Calculated properties

A 2D slab of CdSn₂O₂Br₂ [C2/m, monoclinic] (3 ML) was studied in HSE, where its computed band-gap energy equals 2.87 eV.

Within GGA-PBEsol, Pt₂Ni₈Ga [C2/m, monoclinic] is found to have a mean density of states in a window of roughly ±0.4 eV centred on EF of 1.415 states/eV per atom, a DOS spin polarization near EF of -31.99 %, an arithmetic mean of the Voigt and Reuss shear moduli of 87.47 GPa, a Hill-averaged Young's modulus of 232.7 GPa, a largest atomic spin magnetic moment of 0.466 Bohr magnetons and a Hill-averaged Poisson ratio of 0.330.

The point defect Hf_{Cu} in CuSiO₃ [P2₁/m, monoclinic] (1/6 substitution) was studied in DFT-LDA (remark: not the ground state; doubtful: the moment doesn't fit the electron count, so bands are partly filled on this k-mesh), where its computed widest gap in the density of states around EF equals 1.458 eV and its computed occupied-unoccupied gap equals 0.000 eV. When undoped CuSiO3 (dehydrated dioptase, R-3) is measured, the band gap is 3.52 eV (powder, 300 K, UV-VIS reflectance).

The (112̄0) face of LuAuSi [P6̄m2, hexagonal] (film 6.4 angstroms in thickness) was studied in HSE (remark: doubtful), where its mean density of states in a window of roughly ±0.2 eV centred on EF equals 0.224 states/eV per atom.